Simulation summary

1. RbLaTc2O6 in Pmma: r2SCAN volume 13 Å³ per atom
2. Sc₆Ni₁₆Si₇ (scandium nickel silicide) in Fm3̄m: r2SCAN volume 13 Å³ per atom
3. As₂ClCo₄K₂ in Cmmm: r2SCAN+rVV10 volume 19 Å³ per atom
4. Mn₂Ni₄Zn intermetallic in P2/m: r2SCAN volume 12 Å³ per atom
5. ScPO4 in F-43m: r2SCAN volume 22 Å³ per atom; vs experiment: ScPO4 (I41/amd): volume = 10.43 Å³/atom (diffraction)
6. Fe₃Ge₂Sb in P6/mmm: PBE volume 15 Å³ per atom
7. BaSbSnTe₅Tl in Cmc2₁: r2SCAN+rVV10 volume 36 Å³ per atom
8. PdTa₂S₆ (palladium tantalum sulfide) in C2/m: rev-vdW-DF2 volume 19 Å³ per atom; vs experiment: volume = 19.25 Å³/atom (diffraction)